First-principles data

[GGA-PBEsol] beta-molybdenum digermanide in I4/mmm, No. 139, Pb_Mo defect, under +1% of biaxial strain in the (001) plane, 1 in 9: lattice parameter along the a axis = 3.332 Å, c = 8.368 Å, avg. dopant–NN distance (10 neighbors) = 2.857 Å, change in average atomic volume = 2.678 %
[r²SCAN] ordered ZnSe0.5Te0.5 in R3m, No. 160, In_Zn defect (next to 1 Se and 3 Te), 1 in 14: lattice parameter along the a axis = 4.210 Å, c = 20.64 Å, avg. dopant–NN distance (4 neighbors) = 2.756 Å, change in average atomic volume = 3.064 %
[r²SCAN] In3ScAl2N6 in P31m, No. 157, Hg_In defect, 1 in 9: lattice parameter along the a axis = 5.853 Å, c = 5.500 Å, avg. dopant–NN distance (4 neighbors) = 2.248 Å, change in average atomic volume = 0.420 %
[GGA-PBEsol] YSe in I4/mmm, under -2.4% of biaxial strain in the (001) plane: lattice parameter along the a axis = 3.928 Å, c = 5.719 Å
[GGA-PBEsol] ordered Mo3Ga0.5Al0.5 in Pm-3, No. 200: lattice parameter along the a axis = 4.918 Å
[GGA-PBEsol] lutetium diboride, (11-20) surface slab, about 10 Å thick: lattice parameter along the a axis = 3.649 Å, unit cell dimension b = 5.567 Å, avg. NN distance rNN = 2.026 Å, out-of-plane distance between the outermost atoms = 8.352 Å
[GGA-PBEsol] ordered In0.5Ga0.5As in Cm, No. 8: lattice parameter along the a axis = 7.192 Å, unit cell dimension b = 4.152 Å, c = 7.220 Å, mass density = 5.461 g/cc, avg. NN distance rNN = 2.498 Å, mean nearest-neighbour (NN) distance of arsenic for a coordination number of 4 = 2.548 Å
[r²SCAN] rock-salt KI, Rb substituting for K, 1 in 16: lattice parameter along the a axis = 7.115 Å, avg. dopant–NN distance (6 neighbors) = 3.621 Å, change in average atomic volume = 0.869 %
[GGA-PBEsol] magnesium tantalate in Pmn21, No. 31: lattice parameter along the a axis = 7.497 Å, unit cell dimension b = 5.491 Å, c = 5.151 Å, mass density = 7.552 g/cc, avg. NN distance rNN = 1.961 Å, min. internuclear distance = 1.933 Å
[DFT-LDA] ScNbCo2Sb2 in R3m, No. 160, Lu_Sc defect, 1 in 4: lattice parameter along the a axis = 4.182 Å, c = 20.46 Å, avg. dopant–NN distance (10 neighbors) = 2.831 Å, change in average atomic volume = 0.930 %
[r²SCAN] InGaAlAs3 in Imm2, No. 44: lattice parameter along the a axis = 4.106 Å, unit cell dimension b = 4.112 Å, c = 17.48 Å
[r²SCAN+D3(BJ)] ordered AlTe0.5Se0.5 in P63mc, No. 186, Sb_Se defect, 1 in 8: lattice parameter along the a axis = 3.955 Å, c = 16.73 Å, avg. dopant–NN distance (3 neighbors) = 2.613 Å, change in average atomic volume = 0.784 %
[GGA-PBEsol] rhodium: lattice parameter along the a axis = 3.791 Å, mass density = 12.55 g/cc, avg. NN distance rNN = 2.680 Å, min. internuclear distance = 2.680 Å; vs expt.: a = 3.804 Å (cF4), density 12.41 g/cm³ (at STP)
[r²SCAN] L10 NiFe: lattice parameter along the a axis = 2.513 Å, c = 3.535 Å; vs expt.: a = 2.533, c = 3.582 Å (tetrataenite, tetraauricupride type, primitive tetragonal cell, Z=1)
[GGA-PBE] hafnon (hafnium silicate): lattice parameter along the a axis = 6.621 Å, c = 6.006 Å; vs expt.: a = 6.57, c = 5.96 Å (hafnon)
[GGA-PBE] Au4In3Sn in Pmm2, No. 25, Ag_Au defect (next to 2 Au, 3 In and 4 Sn), 12.5% Ag: lattice parameter along the a axis = 3.730 Å, unit cell dimension b = 4.445 Å, c = 10.65 Å, avg. dopant–NN distance (9 neighbors) = 2.972 Å, change in average atomic volume = -0.214 %
[GGA-PBE] Li2ZnSi3 in Cm, No. 8: lattice parameter along the a axis = 7.042 Å, unit cell dimension b = 4.066 Å, c = 6.562 Å
[GGA-PBEsol] Ba2CuO2Cl in R-3m, No. 166: lattice parameter along the a axis = 4.258 Å, c = 28.07 Å; vs expt.: a = 4.264, c = 28.57 Å (X-ray diffraction)
[PBE+D3(BJ)] YMoSe3 in P3m1: lattice parameter along the a axis = 3.942 Å, c = 9.510 Å, mass density = 5.472 g/cc, avg. NN distance rNN = 2.553 Å, average spacing between neighboring layers = 9.510 Å
[DFT-LDA] ζ′-Au5Sn in R32, No. 155, Zn_Sn defect, 1 in 4: lattice parameter along the a axis = 4.988 Å, c = 14.36 Å, avg. dopant–NN distance (12 neighbors) = 2.843 Å, change in average atomic volume = -1.707 %
[GGA-PBE] BaCdSbF in P4/nmm: lattice parameter along the a axis = 4.637 Å, c = 9.903 Å, mass density = 6.092 g/cc, avg. NN distance rNN = 2.834 Å, min. internuclear distance = 2.705 Å; vs expt.: a = 4.579 Å (single crystal, 200 K, single-crystal diffraction)
[GGA-PBEsol] LiCuS2 in Pnnm: lattice parameter along the a axis = 5.843 Å, unit cell dimension b = 6.521 Å, c = 3.359 Å, mass density = 3.493 g/cc, avg. NN distance rNN = 2.303 Å, min. internuclear distance = 2.223 Å
[GGA-PBE] FeCoPd2 in Pmmm, No. 47: lattice parameter along the a axis = 2.687 Å, unit cell dimension b = 3.768 Å, c = 5.388 Å
[GGA-PBEsol] alpha-silicon nitride: lattice parameter along the a axis = 7.774 Å, c = 5.635 Å; vs expt.: a = 7.748 Å (α, X-ray diffraction)
[GGA-PBEsol] δ-molybdenum mononitride in P63mc, No. 186, Sb_Mo defect (site 2 of 2), 1 in 16: lattice parameter along the a axis = 5.715 Å, c = 5.707 Å, avg. dopant–NN distance (6 neighbors) = 2.351 Å, change in average atomic volume = 2.669 %
[r²SCAN] SrSnP in P4/nmm, No. 129, Sb_Sn defect, 12.5% Sb: lattice parameter along the a axis = 4.388 Å, c = 8.959 Å, ⟨dNN⟩ at the dopant site = 2.458 Å, change in average atomic volume = 0.066 %
[GGA-PBE] θ-alumina, Si_Al defect (4-fold site), 1 in 12: lattice parameter along the a axis = 12.03 Å, unit cell dimension b = 2.944 Å, c = 5.709 Å, avg. dopant–NN distance (4 neighbors) = 1.688 Å, change in average atomic volume = 1.556 %
[GGA-PBEsol] L12 AgAu3 in Pm-3m, Pd substituting for Ag, 1 in 8: lattice parameter along the a axis = 4.068 Å, avg. dopant–NN distance (12 neighbors) = 2.863 Å, change in average atomic volume = -0.418 %
[PBE+D3(BJ)] W4S5Te3 in Cm, V substituting for W (next to 5 S and 1 Te), 1 in 8: lattice parameter along the a axis = 26.18 Å, unit cell dimension b = 3.279 Å, c = 5.633 Å, avg. dopant–NN distance (6 neighbors) = 2.422 Å, change in average atomic volume = -0.940 %
[r²SCAN] Zn3S2Se in Cm, No. 8, Sb_S defect (site 1 of 4), 25% Sb: lattice parameter along the a axis = 14.81 Å, unit cell dimension b = 3.796 Å, c = 9.656 Å, avg. dopant–NN distance (4 neighbors) = 2.606 Å, change in average atomic volume = 5.927 %
[GGA-PBE] manganese sulfide in Cmc21, No. 36: lattice parameter along the a axis = 3.902 Å, unit cell dimension b = 6.628 Å, c = 6.401 Å
[PBE+D3(BJ)] ordered W0.5Mo0.5Se2 in P-1, No. 2: lattice parameter along the a axis = 3.278 Å, unit cell dimension b = 5.678 Å, c = 13.16 Å